Relaxed structures from a DFT study of Fe on Hf's site in HfO2 (Pca21)

They can include metastable forms and reference structures, such as a clean host or a free molecule. Learned potentials proposed many of the starting structures, and made any amorphous part.

A periodic cell (FeHf31O64, charge -2, net moment 4 μB), relaxed in DD-RSH-CAM:
96
Lattice="10.4923 0 0 5.2462 -10.0601 0 5.2462 0 -10.1175" pbc="T T T"
Hf 15.892 -8.886 -10.115
Hf 13.268 -6.222 -10.111
Hf 18.564 -6.23 -10.11
Hf 15.913 -3.865 -10.097
Hf 10.651 -3.843 -10.108
Hf 13.296 -1.158 -10.11
Fe 10.693 -8.788 -10.011
O 14.514 -9.881 -8.862
O 19.713 -9.886 -8.854
O 11.874 -0.196 -8.867
O 11.911 -5.207 -8.847
O 17.152 -5.215 -8.841
O 14.536 -4.851 -8.839
O 9.286 -4.845 -8.848
O 6.674 -0.21 -8.808
O 16.454 -7.893 -8.311
O 8.577 -7.189 -8.291
O 13.841 -7.213 -8.321
O 5.957 -2.855 -8.308
O 11.209 -2.856 -8.309
O 8.588 -2.189 -8.308
O 13.837 -2.192 -8.309
O 11.232 -7.864 -8.143
Hf 12.92 -8.883 -7.579
Hf 18.213 -8.907 -7.619
Hf 10.325 -6.209 -7.561
Hf 15.576 -6.211 -7.584
Hf 7.697 -3.855 -7.579
Hf 12.953 -3.855 -7.575
Hf 10.31 -1.174 -7.598
Hf 5.081 -1.128 -7.625
O 9.092 -9.868 -6.321
O 14.336 -9.888 -6.334
O 6.445 -5.208 -6.314
O 11.702 -5.206 -6.307
O 14.324 -4.851 -6.316
O 9.066 -4.846 -6.305
O 6.456 -0.186 -6.299
O 11.72 -0.19 -6.349
O 7.174 -7.886 -5.801
O 15.035 -7.207 -5.795
O 7.163 -2.854 -5.78
O 12.411 -2.855 -5.774
O 4.541 -2.173 -5.789
O 9.792 -2.179 -5.795
O 12.439 -7.908 -5.714
O 9.796 -7.188 -5.742
Hf 15.926 -8.894 -5.076
Hf 13.302 -1.17 -5.054
Hf 10.67 -8.881 -5.041
Hf 8.037 -6.216 -5.034
Hf 13.299 -6.207 -5.034
Hf 5.418 -3.848 -5.041
Hf 10.664 -3.845 -5.031
Hf 8.052 -1.176 -5.048
O 9.295 -9.894 -3.796
O 14.548 -9.875 -3.819
O 6.688 -5.188 -3.789
O 11.919 -5.207 -3.786
O 9.303 -4.857 -3.783
O 14.547 -4.862 -3.781
O 6.676 -0.184 -3.783
O 11.906 -0.167 -3.826
O 5.96 -7.867 -3.302
O 8.582 -7.213 -3.25
O 13.819 -7.209 -3.256
O 5.955 -2.842 -3.254
O 3.332 -2.182 -3.259
O 8.592 -2.201 -3.289
O 11.191 -7.891 -3.238
O 11.204 -2.851 -3.242
Hf 7.654 -8.886 -2.481
Hf 12.954 -8.895 -2.51
Hf 5.067 -6.245 -2.467
Hf 10.318 -6.215 -2.513
Hf 12.942 -3.85 -2.507
Hf 7.703 -3.845 -2.514
Hf 5.072 -1.166 -2.513
Hf 10.332 -1.141 -2.48
O 14.221 -10.001 -1.355
O 9.088 -9.858 -1.263
O 6.44 -5.187 -1.258
O 11.698 -5.217 -1.264
O 9.064 -4.859 -1.26
O 3.825 -4.821 -1.256
O 1.288 -0.266 -1.305
O 6.415 -0.169 -1.262
O 7.184 -7.841 -0.771
O 4.48 -7.186 -0.753
O 12.395 -7.898 -0.713
O 9.798 -7.188 -0.712
O 1.92 -2.881 -0.699
O 7.144 -2.841 -0.733
O 4.521 -2.167 -0.727
O 9.78 -2.209 -0.721
Hf 2.749 -1.142 -0.003

A periodic cell (FeHf31O64, charge -4, net moment 2 μB), relaxed in DD-RSH-CAM with forces of up to 0.14 eV/Å left:
96
Lattice="10.4923 0 0 5.2462 -10.0601 0 5.2462 0 -10.1175" pbc="T T T"
Hf 18.586 -6.239 -10.111
Hf 15.893 -3.891 -10.094
Hf 10.635 -3.819 -10.098
Hf 13.304 -1.138 -10.113
Hf 13.18 -6.326 -10
Fe 10.954 -8.175 -9.725
O 14.503 -9.897 -8.889
O 19.666 -9.893 -8.85
O 9.258 -4.814 -8.856
O 11.846 -0.202 -8.896
O 17.148 -5.236 -8.848
O 11.928 -5.126 -8.804
O 14.54 -4.861 -8.831
O 6.65 -0.317 -8.79
O 16.415 -7.917 -8.304
O 8.536 -7.172 -8.276
O 5.937 -2.894 -8.286
O 11.22 -2.837 -8.3
O 8.591 -2.199 -8.313
O 13.85 -2.204 -8.323
O 13.797 -7.134 -8.146
O 11.074 -8.078 -7.75
Hf 12.91 -8.912 -7.602
Hf 18.217 -8.922 -7.648
Hf 10.339 -6.212 -7.576
Hf 15.587 -6.206 -7.574
Hf 7.695 -3.857 -7.594
Hf 12.983 -3.848 -7.559
Hf 10.302 -1.179 -7.617
Hf 5.088 -1.108 -7.65
O 14.366 -9.902 -6.36
O 11.751 -0.217 -6.392
O 9.111 -9.866 -6.333
O 6.466 -5.216 -6.307
O 11.735 -5.226 -6.293
O 9.083 -4.842 -6.321
O 14.359 -4.827 -6.3
O 6.492 -0.241 -6.279
O 7.194 -7.901 -5.833
O 15.068 -7.19 -5.777
O 7.184 -2.872 -5.772
O 12.42 -2.865 -5.759
O 4.551 -2.184 -5.792
O 9.808 -2.187 -5.792
O 9.801 -7.151 -5.691
O 12.497 -7.942 -5.62
Hf 10.703 -8.859 -5.092
Hf 15.928 -8.913 -5.135
Hf 8.06 -1.176 -5.051
Hf 13.323 -1.176 -5.077
Hf 8.052 -6.228 -5.048
Hf 13.326 -6.211 -5.032
Hf 5.436 -3.851 -5.037
Hf 10.675 -3.865 -5.03
O 11.9 -0.186 -3.89
O 9.314 -9.907 -3.834
O 14.558 -9.882 -3.847
O 6.719 -5.188 -3.775
O 11.936 -5.209 -3.776
O 9.316 -4.865 -3.782
O 14.582 -4.873 -3.769
O 6.688 -0.181 -3.778
O 5.949 -7.879 -3.426
O 8.603 -7.235 -3.298
O 13.824 -7.196 -3.256
O 5.957 -2.829 -3.261
O 3.329 -2.188 -3.265
O 8.593 -2.222 -3.297
O 11.176 -7.901 -3.21
O 11.201 -2.863 -3.233
Hf 7.635 -8.901 -2.567
Hf 12.96 -8.875 -2.515
Hf 5.124 -6.291 -2.471
Hf 10.282 -6.229 -2.493
Hf 7.705 -3.853 -2.482
Hf 12.946 -3.859 -2.496
Hf 5.076 -1.156 -2.53
Hf 10.327 -1.142 -2.481
O 1.338 -0.301 -1.381
O 8.93 0 -1.41
O 9.075 -9.817 -1.29
O 11.685 -5.236 -1.259
O 9.042 -4.873 -1.254
O 3.816 -4.838 -1.25
O 6.393 -0.161 -1.275
O 6.383 -5.124 -1.242
O 7.052 -7.652 -1.122
O 4.419 -7.271 -0.858
O 12.367 -7.893 -0.706
O 9.733 -7.203 -0.663
O 1.919 -2.899 -0.685
O 7.134 -2.811 -0.734
O 4.506 -2.151 -0.743
O 9.789 -2.219 -0.721
Hf 10.628 -8.899 -0.015
Hf 2.714 -1.113 -0.033

A periodic cell (FeHf31O64, charge +2, net moment 4 μB), relaxed in DD-RSH-CAM with forces of up to 0.15 eV/Å left:
96
Lattice="10.4923 0 0 5.2462 -10.0601 0 5.2462 0 -10.1175" pbc="T T T"
Hf 15.897 -8.871 -10.088
Hf 13.355 -6.073 -10.053
Hf 10.669 -3.858 -10.084
Hf 15.926 -3.807 -10.098
Hf 8.025 -1.178 -10.11
Hf 13.268 -1.177 -10.098
Hf 18.464 -6.2 -10.04
Fe 10.755 -9.031 -9.873
O 14.545 -9.883 -8.855
O 19.816 -9.897 -8.882
O 9.308 -4.88 -8.852
O 11.923 -0.159 -8.855
O 11.939 -5.178 -8.823
O 17.164 -5.19 -8.833
O 14.559 -4.83 -8.831
O 6.694 -0.185 -8.818
O 11.233 -7.885 -8.32
O 16.478 -7.853 -8.328
O 8.594 -7.212 -8.32
O 13.853 -7.206 -8.332
O 5.98 -2.836 -8.316
O 11.22 -2.837 -8.333
O 8.602 -2.189 -8.344
O 13.834 -2.175 -8.313
Hf 12.962 -8.865 -7.557
Hf 18.213 -8.886 -7.589
Hf 10.336 -6.242 -7.577
Hf 7.714 -3.832 -7.563
Hf 5.086 -1.174 -7.573
Hf 10.323 -1.175 -7.584
Hf 15.578 -6.208 -7.546
Hf 12.958 -3.832 -7.548
O 9.087 -9.878 -6.336
O 14.341 -9.883 -6.322
O 6.458 -5.206 -6.307
O 11.7 -5.23 -6.316
O 9.082 -4.859 -6.318
O 14.312 -4.854 -6.303
O 6.462 -0.176 -6.316
O 11.711 -0.186 -6.329
O 7.149 -7.887 -5.792
O 12.405 -7.88 -5.769
O 9.772 -7.219 -5.794
O 15.018 -7.207 -5.77
O 12.356 -2.855 -5.771
O 7.146 -2.842 -5.787
O 4.506 -2.187 -5.794
O 9.758 -2.199 -5.818
Hf 10.66 -8.896 -5.059
Hf 15.901 -8.893 -5.074
Hf 10.621 -3.905 -5.131
Hf 5.418 -3.839 -5.06
Hf 13.278 -1.183 -5.082
Hf 8.042 -6.23 -5.047
Hf 13.274 -6.203 -5.026
Hf 8.038 -1.167 -5.05
O 9.245 -9.897 -3.801
O 14.487 -9.823 -3.805
O 6.674 -5.204 -3.779
O 11.921 -5.148 -3.777
O 9.314 -4.834 -3.778
O 14.558 -4.845 -3.787
O 6.631 -0.194 -3.789
O 11.856 -0.231 -3.794
O 5.986 -7.896 -3.263
O 11.197 -7.858 -3.283
O 8.576 -7.22 -3.261
O 5.95 -2.849 -3.254
O 3.25 -2.207 -3.272
O 8.63 -2.186 -3.273
O 13.847 -7.187 -3.205
O 11.203 -2.782 -3.248
Hf 7.701 -8.947 -2.6
Hf 5.126 -6.194 -2.601
Hf 12.902 -8.878 -2.536
Hf 10.313 -6.21 -2.513
Hf 13.033 -3.925 -2.462
Hf 7.709 -3.816 -2.527
Hf 5.056 -1.183 -2.516
Hf 10.25 -0.996 -2.435
O 9.018 -9.865 -1.26
O 14.2 -9.919 -1.3
O 11.686 -5.199 -1.251
O 9.092 -4.802 -1.257
O 6.374 -0.158 -1.259
O 6.454 -5.321 -1.212
O 3.853 -4.978 -1.245
O 1.176 -0.103 -1.218
O 4.502 -2.224 -0.77
O 12.425 -7.86 -0.735
O 7.183 -7.841 -0.718
O 4.647 -7.391 -0.716
O 9.741 -7.206 -0.731
O 1.919 -2.864 -0.734
O 7.147 -2.873 -0.742
O 9.778 -2.165 -0.741

A periodic cell (FeHf31O64, charge +4, net moment 2 μB), relaxed in DD-RSH-CAM:
96
Lattice="10.4923 0 0 5.2462 -10.0601 0 5.2462 0 -10.1175" pbc="T T T"
Hf 15.889 -8.858 -10.086
Hf 13.36 -6.07 -10.059
Hf 10.67 -3.867 -10.087
Hf 15.925 -3.783 -10.085
Hf 8.039 -1.192 -10.086
Hf 13.231 -1.172 -10.09
Hf 18.462 -6.199 -10.016
Fe 10.754 -8.993 -9.881
O 19.807 -9.861 -8.918
O 9.304 -4.868 -8.851
O 14.546 -9.872 -8.845
O 11.926 -5.189 -8.824
O 17.153 -5.17 -8.828
O 14.542 -4.813 -8.834
O 6.692 -0.163 -8.834
O 11.918 -0.146 -8.836
O 11.241 -7.882 -8.319
O 16.496 -7.834 -8.337
O 8.601 -7.194 -8.295
O 13.86 -7.195 -8.327
O 5.999 -2.806 -8.329
O 11.24 -2.825 -8.346
O 8.62 -2.18 -8.338
O 13.859 -2.155 -8.271
Hf 5.109 -1.105 -7.683
Hf 12.977 -8.854 -7.554
Hf 18.21 -8.872 -7.58
Hf 10.356 -6.225 -7.588
Hf 15.578 -6.2 -7.576
Hf 7.723 -3.814 -7.581
Hf 12.956 -3.832 -7.571
Hf 10.332 -1.166 -7.582
O 9.093 -9.93 -6.344
O 14.332 -9.882 -6.315
O 6.52 -5.256 -6.32
O 11.729 -5.221 -6.307
O 9.114 -4.833 -6.338
O 14.376 -4.783 -6.291
O 6.444 -0.213 -6.321
O 11.691 -0.161 -6.31
O 7.155 -7.902 -5.773
O 12.402 -7.888 -5.757
O 9.758 -7.224 -5.789
O 15.02 -7.175 -5.778
O 7.122 -2.859 -5.781
O 12.413 -2.834 -5.776
O 4.52 -2.235 -5.809
O 9.77 -2.203 -5.81
Hf 8.056 -6.199 -5.153
Hf 10.657 -8.904 -5.077
Hf 15.866 -8.871 -5.07
Hf 10.641 -3.901 -5.118
Hf 8.038 -1.173 -5.055
Hf 13.187 -1.119 -5.07
Hf 13.282 -6.194 -5.025
Hf 5.501 -3.976 -5.021
O 9.189 -9.866 -3.806
O 14.457 -9.827 -3.804
O 6.718 -5.258 -3.779
O 11.959 -5.132 -3.753
O 9.338 -4.892 -3.794
O 14.586 -4.872 -3.768
O 11.787 -0.281 -3.785
O 6.593 -0.2 -3.797
O 11.102 -7.846 -3.287
O 8.588 -7.279 -3.253
O 5.95 -2.869 -3.273
O 3.253 -2.18 -3.294
O 8.626 -2.209 -3.287
O 6.026 -7.905 -3.241
O 13.84 -7.21 -3.218
O 11.208 -2.794 -3.232
Hf 5.111 -6.223 -2.572
Hf 7.615 -9.083 -2.541
Hf 12.867 -8.885 -2.539
Hf 10.414 -6.136 -2.46
Hf 7.715 -3.822 -2.515
Hf 5.045 -1.194 -2.515
Hf 13.07 -3.892 -2.442
Hf 10.185 -1.027 -2.429
O 14.144 -9.936 -1.317
O 9.107 -4.802 -1.272
O 6.348 -0.159 -1.251
O 9.005 -9.891 -1.247
O 6.464 -5.327 -1.22
O 11.717 -5.164 -1.228
O 3.863 -4.994 -1.234
O 1.143 -0.114 -1.22
O 12.409 -7.835 -0.761
O 7.144 -2.878 -0.752
O 4.487 -2.255 -0.798
O 7.198 -7.836 -0.748
O 4.625 -7.403 -0.707
O 9.748 -7.185 -0.724
O 1.914 -2.846 -0.735
O 9.752 -2.156 -0.716

A periodic cell (FeHf31O64, charge +3, net moment 5 μB), relaxed in DD-RSH-CAM with forces of up to 0.17 eV/Å left:
96
Lattice="10.4923 0 0 5.2462 -10.0601 0 5.2462 0 -10.1175" pbc="T T T"
Hf 15.896 -8.862 -10.082
Hf 13.368 -6.078 -10.05
Hf 10.685 -3.865 -10.083
Hf 15.932 -3.79 -10.084
Hf 8.044 -1.195 -10.078
Hf 13.258 -1.183 -10.086
Hf 18.48 -6.202 -10.021
Fe 10.763 -9.022 -9.856
O 19.821 -9.891 -8.89
O 9.321 -4.879 -8.853
O 14.559 -9.881 -8.843
O 11.947 -5.186 -8.816
O 17.173 -5.182 -8.829
O 14.567 -4.827 -8.831
O 6.706 -0.175 -8.82
O 11.93 -0.153 -8.846
O 11.246 -7.883 -8.311
O 16.499 -7.84 -8.342
O 8.614 -7.204 -8.306
O 13.871 -7.207 -8.336
O 5.997 -2.823 -8.32
O 11.238 -2.83 -8.342
O 8.626 -2.186 -8.335
O 13.848 -2.175 -8.305
Hf 12.98 -8.864 -7.552
Hf 18.22 -8.88 -7.587
Hf 10.361 -6.232 -7.577
Hf 15.585 -6.21 -7.551
Hf 7.724 -3.818 -7.575
Hf 5.094 -1.162 -7.582
Hf 10.346 -1.171 -7.577
Hf 12.964 -3.831 -7.549
O 9.107 -9.873 -6.339
O 14.356 -9.878 -6.319
O 6.477 -5.204 -6.311
O 11.708 -5.228 -6.299
O 9.098 -4.837 -6.336
O 14.329 -4.848 -6.302
O 6.48 -0.18 -6.323
O 11.73 -0.175 -6.321
O 7.145 -7.872 -5.803
O 12.402 -7.877 -5.759
O 9.757 -7.209 -5.772
O 15.023 -7.206 -5.771
O 12.366 -2.854 -5.77
O 7.157 -2.846 -5.789
O 4.519 -2.182 -5.792
O 9.769 -2.193 -5.81
Hf 10.663 -8.899 -5.073
Hf 15.9 -8.892 -5.077
Hf 8.024 -6.177 -5.148
Hf 10.632 -3.894 -5.123
Hf 5.428 -3.828 -5.061
Hf 8.043 -1.162 -5.058
Hf 13.287 -1.184 -5.095
Hf 13.289 -6.2 -5.026
O 9.205 -9.864 -3.794
O 14.472 -9.817 -3.805
O 6.72 -5.251 -3.769
O 11.956 -5.138 -3.752
O 9.333 -4.885 -3.786
O 14.586 -4.85 -3.783
O 11.81 -0.297 -3.794
O 6.609 -0.191 -3.792
O 11.122 -7.842 -3.281
O 8.581 -7.282 -3.269
O 5.957 -2.865 -3.255
O 3.273 -2.191 -3.28
O 8.628 -2.204 -3.29
O 6.039 -7.906 -3.249
O 13.852 -7.201 -3.208
O 11.211 -2.8 -3.229
Hf 7.622 -9.099 -2.553
Hf 5.13 -6.206 -2.595
Hf 12.884 -8.884 -2.534
Hf 10.411 -6.14 -2.469
Hf 7.715 -3.825 -2.526
Hf 5.061 -1.185 -2.515
Hf 13.073 -3.901 -2.446
Hf 10.201 -1.028 -2.445
O 14.166 -9.936 -1.311
O 9.109 -4.809 -1.268
O 6.357 -0.149 -1.254
O 9.008 -9.896 -1.243
O 6.472 -5.331 -1.214
O 11.718 -5.173 -1.231
O 3.873 -4.994 -1.242
O 1.152 -0.128 -1.22
O 12.422 -7.839 -0.754
O 7.155 -2.88 -0.751
O 4.505 -2.249 -0.786
O 7.206 -7.855 -0.734
O 4.659 -7.407 -0.713
O 9.751 -7.196 -0.737
O 1.932 -2.859 -0.724
O 9.768 -2.171 -0.738

A periodic cell (FeHf31O64, charge +4, net moment 4 μB), relaxed in HSE06 with forces of up to 0.16 eV/Å left:
96
Lattice="10.4923 0 0 5.2462 -10.0601 0 5.2462 0 -10.1175" pbc="T T T"
Hf 15.935 -8.865 -10.081
Hf 15.857 -3.805 -10.114
Hf 13.251 -1.27 -10.056
Hf 8.197 -1.334 -9.98
Fe 10.839 -8.824 -9.653
O 9.579 -7.224 -9.644
O 6.743 -0.191 -8.984
O 19.865 -9.834 -8.859
O 11.897 -5.291 -8.863
O 17.097 -5.189 -8.863
O 14.506 -4.877 -8.884
O 9.206 -4.792 -8.868
O 14.657 -9.933 -8.818
O 11.967 -0.222 -8.786
O 8.677 -7.264 -8.522
O 16.57 -7.842 -8.379
O 13.887 -7.273 -8.374
O 6.012 -2.826 -8.356
O 11.245 -2.901 -8.346
O 13.882 -2.196 -8.337
O 8.66 -2.175 -8.193
O 11.255 -8.026 -8.118
Hf 13.098 -8.961 -7.563
Hf 15.578 -6.211 -7.578
Hf 10.362 -6.119 -7.608
Hf 7.7 -3.864 -7.567
Hf 12.976 -3.877 -7.587
Hf 5.119 -1.181 -7.595
Hf 18.206 -8.984 -7.531
Hf 10.424 -1.233 -7.498
O 6.488 -5.213 -6.352
O 9.134 -4.856 -6.366
O 14.351 -4.87 -6.352
O 6.531 -0.219 -6.386
O 9.12 -9.899 -6.321
O 14.411 -9.892 -6.293
O 11.739 -5.235 -6.345
O 11.765 -0.18 -6.222
O 7.175 -7.866 -5.853
O 9.768 -7.224 -5.901
O 12.472 -7.93 -5.777
O 15.057 -7.217 -5.787
O 7.19 -2.863 -5.78
O 12.428 -2.842 -5.823
O 4.547 -2.152 -5.806
O 9.824 -2.166 -5.715
Hf 10.679 -8.891 -5.134
Hf 8.065 -6.2 -5.111
Hf 13.295 -6.222 -5.071
Hf 10.701 -3.863 -5.07
Hf 5.437 -3.807 -5.093
Hf 8.047 -1.166 -5.066
Hf 15.926 -8.861 -4.992
Hf 13.312 -1.18 -5.001
O 14.535 -4.801 -3.854
O 14.512 -9.857 -3.77
O 9.289 -9.821 -3.782
O 6.667 -5.194 -3.847
O 11.933 -5.213 -3.801
O 9.291 -4.829 -3.825
O 6.626 -0.196 -3.826
O 11.927 -0.188 -3.556
O 11.206 -7.83 -3.363
O 6.036 -7.811 -3.293
O 8.598 -7.167 -3.316
O 11.236 -2.861 -3.286
O 3.374 -2.194 -3.282
O 8.582 -2.179 -3.259
O 13.905 -7.19 -3.226
O 5.968 -2.861 -3.249
Hf 5.151 -6.1 -2.716
Hf 12.852 -8.816 -2.629
Hf 10.32 -6.171 -2.571
Hf 7.706 -3.868 -2.55
Hf 12.964 -3.839 -2.556
Hf 10.26 -1.256 -2.59
Hf 7.771 -8.775 -2.518
Hf 5.067 -1.175 -2.533
O 6.453 -5.318 -1.29
O 11.65 -5.133 -1.282
O 3.855 -5.027 -1.315
O 9.074 -4.87 -1.277
O 6.423 -0.147 -1.25
O 8.874 -10.008 -1.248
O 14.157 -9.877 -1.242
O 15.523 -9.545 -1.191
O 9.661 -7.342 -0.862
O 12.382 -7.793 -0.828
O 1.893 -2.777 -0.788
O 7.188 -2.926 -0.723
O 4.581 -2.274 -0.744
O 9.796 -2.106 -0.75
O 6.948 -7.994 -0.609
Hf 13.09 -6.078 -0.062
Hf 8.053 -6.245 -0.009
Hf 5.441 -3.936 -0.005

A periodic cell (FeHf31O64, charge +3, net moment 9 μB), relaxed in HSE06 with forces of up to 0.12 eV/Å left:
96
Lattice="10.4923 0 0 5.2462 -10.0601 0 5.2462 0 -10.1175" pbc="T T T"
Hf 15.902 -8.871 -10.091
Hf 13.359 -6.087 -10.057
Hf 10.682 -3.861 -10.089
Hf 15.928 -3.8 -10.087
Hf 8.047 -1.191 -10.089
Hf 13.263 -1.178 -10.096
Hf 18.487 -6.201 -10.027
Fe 10.742 -9.032 -9.881
O 19.803 -9.88 -8.887
O 9.309 -4.864 -8.853
O 11.917 -0.168 -8.852
O 14.545 -9.869 -8.849
O 11.931 -5.198 -8.82
O 17.161 -5.198 -8.833
O 14.552 -4.818 -8.832
O 6.692 -0.195 -8.823
O 11.23 -7.893 -8.324
O 16.481 -7.858 -8.327
O 8.599 -7.192 -8.29
O 13.852 -7.203 -8.323
O 5.98 -2.837 -8.304
O 11.223 -2.844 -8.327
O 8.61 -2.175 -8.321
O 13.834 -2.162 -8.295
Hf 12.972 -8.875 -7.566
Hf 18.213 -8.885 -7.594
Hf 10.356 -6.226 -7.584
Hf 15.579 -6.206 -7.562
Hf 7.718 -3.826 -7.58
Hf 12.962 -3.837 -7.557
Hf 5.089 -1.16 -7.586
Hf 10.342 -1.169 -7.585
O 9.11 -9.864 -6.339
O 14.36 -9.868 -6.323
O 6.481 -5.217 -6.316
O 11.716 -5.237 -6.303
O 9.106 -4.828 -6.337
O 14.336 -4.839 -6.304
O 6.487 -0.193 -6.322
O 11.735 -0.186 -6.326
O 7.157 -7.886 -5.792
O 12.407 -7.885 -5.76
O 9.771 -7.202 -5.765
O 15.033 -7.196 -5.761
O 7.17 -2.858 -5.773
O 12.38 -2.863 -5.76
O 4.53 -2.172 -5.777
O 9.783 -2.18 -5.796
Hf 10.663 -8.904 -5.082
Hf 15.905 -8.894 -5.088
Hf 8.031 -6.18 -5.146
Hf 10.641 -3.89 -5.122
Hf 5.429 -3.836 -5.068
Hf 8.049 -1.16 -5.066
Hf 13.286 -1.18 -5.1
Hf 13.291 -6.198 -5.038
O 9.212 -9.865 -3.799
O 14.477 -9.81 -3.802
O 6.712 -5.257 -3.772
O 11.94 -5.156 -3.757
O 9.319 -4.864 -3.786
O 14.573 -4.839 -3.783
O 11.815 -0.292 -3.796
O 6.613 -0.199 -3.792
O 6.033 -7.903 -3.252
O 11.109 -7.852 -3.269
O 8.589 -7.276 -3.268
O 3.257 -2.187 -3.264
O 8.629 -2.193 -3.274
O 13.84 -7.195 -3.202
O 5.95 -2.871 -3.243
O 11.216 -2.802 -3.225
Hf 7.635 -9.075 -2.554
Hf 5.123 -6.202 -2.595
Hf 12.894 -8.887 -2.536
Hf 10.393 -6.133 -2.478
Hf 13.056 -3.911 -2.454
Hf 7.712 -3.832 -2.531
Hf 5.062 -1.182 -2.522
Hf 10.224 -1.029 -2.453
O 14.2 -9.906 -1.301
O 9.111 -4.802 -1.268
O 6.384 -0.17 -1.258
O 9.032 -9.876 -1.245
O 6.473 -5.329 -1.22
O 11.721 -5.19 -1.234
O 3.878 -4.978 -1.24
O 1.182 -0.145 -1.221
O 7.209 -7.839 -0.757
O 4.517 -2.228 -0.772
O 12.432 -7.852 -0.741
O 4.655 -7.392 -0.715
O 9.764 -7.189 -0.724
O 1.94 -2.873 -0.709
O 7.166 -2.889 -0.739
O 9.782 -2.158 -0.726

A periodic cell (FeHf31O64, charge +2, net moment 8 μB), relaxed in HSE06 with forces of up to 0.11 eV/Å left:
96
Lattice="10.4923 0 0 5.2462 -10.0601 0 5.2462 0 -10.1175" pbc="T T T"
Hf 15.903 -8.881 -10.096
Hf 13.35 -6.084 -10.061
Hf 10.668 -3.856 -10.089
Hf 15.922 -3.816 -10.103
Hf 8.031 -1.176 -10.115
Hf 13.272 -1.174 -10.106
Hf 18.472 -6.197 -10.044
Fe 10.735 -9.036 -9.901
O 14.532 -9.872 -8.859
O 19.797 -9.884 -8.881
O 9.296 -4.865 -8.851
O 11.911 -0.174 -8.857
O 11.923 -5.192 -8.828
O 17.153 -5.204 -8.837
O 14.546 -4.822 -8.831
O 6.681 -0.203 -8.823
O 11.218 -7.895 -8.328
O 16.463 -7.869 -8.316
O 8.582 -7.199 -8.304
O 13.838 -7.202 -8.321
O 5.965 -2.85 -8.302
O 11.207 -2.849 -8.32
O 8.589 -2.179 -8.328
O 13.822 -2.164 -8.303
Hf 12.956 -8.875 -7.571
Hf 18.208 -8.89 -7.594
Hf 10.334 -6.236 -7.583
Hf 15.575 -6.206 -7.556
Hf 7.708 -3.838 -7.569
Hf 12.954 -3.838 -7.558
Hf 5.082 -1.169 -7.581
Hf 10.322 -1.172 -7.591
O 9.094 -9.867 -6.336
O 14.345 -9.871 -6.327
O 6.466 -5.219 -6.311
O 11.707 -5.237 -6.318
O 9.09 -4.846 -6.32
O 14.321 -4.844 -6.306
O 6.47 -0.189 -6.317
O 11.719 -0.195 -6.332
O 7.161 -7.897 -5.781
O 12.411 -7.888 -5.77
O 9.784 -7.207 -5.783
O 15.027 -7.196 -5.761
O 7.159 -2.853 -5.772
O 12.373 -2.862 -5.763
O 4.518 -2.176 -5.779
O 9.772 -2.184 -5.804
Hf 10.663 -8.898 -5.064
Hf 15.904 -8.893 -5.084
Hf 8.044 -6.225 -5.057
Hf 10.631 -3.896 -5.128
Hf 5.422 -3.846 -5.067
Hf 8.045 -1.164 -5.06
Hf 13.276 -1.176 -5.088
Hf 13.275 -6.201 -5.038
O 9.243 -9.889 -3.803
O 14.486 -9.817 -3.805
O 6.668 -5.213 -3.782
O 11.908 -5.166 -3.779
O 9.307 -4.819 -3.78
O 14.545 -4.833 -3.788
O 6.631 -0.207 -3.79
O 11.854 -0.232 -3.796
O 5.973 -7.902 -3.261
O 11.19 -7.871 -3.269
O 8.571 -7.205 -3.253
O 3.236 -2.202 -3.258
O 8.632 -2.18 -3.259
O 13.834 -7.179 -3.199
O 5.942 -2.855 -3.241
O 11.209 -2.785 -3.241
Hf 7.698 -8.935 -2.596
Hf 5.12 -6.196 -2.604
Hf 12.906 -8.88 -2.542
Hf 10.312 -6.206 -2.522
Hf 13.017 -3.935 -2.467
Hf 7.709 -3.826 -2.533
Hf 5.057 -1.175 -2.522
Hf 10.264 -1.002 -2.448
O 9.035 -9.851 -1.26
O 14.229 -9.891 -1.292
O 11.694 -5.215 -1.251
O 9.096 -4.798 -1.26
O 6.397 -0.177 -1.262
O 6.458 -5.324 -1.219
O 3.862 -4.963 -1.243
O 1.201 -0.12 -1.222
O 4.514 -2.207 -0.759
O 12.436 -7.87 -0.722
O 7.18 -7.832 -0.732
O 4.642 -7.378 -0.715
O 9.753 -7.201 -0.721
O 1.929 -2.877 -0.72
O 7.159 -2.885 -0.733
O 9.792 -2.153 -0.729
